- rhombohedral KAlSiO4 (space group R3): r2SCAN average volume per atom 15.3 Å3/atom [lab value: KAlSiO4 (P63): volume = 14.35 Å³/atom (diffraction)]
- cubic GdPd7Be (space group F-43m): r2SCAN (remark: the magnetic order is undecided) net magnetization 0.79 μB/atom
- tetragonal Li3VS4 (space group I-42m): HSE06 theoretical energy band gap 2.62 eV
- rhombohedral Cs3Mo2Cl9 (space group R3m): r2SCAN+U+rVV10 maximum local magnetic moment 2.05 μ_B, magnetisation μ_0M 0.00 T, energy by which FM order is favored over the best competing order -46 meV per magnetic atom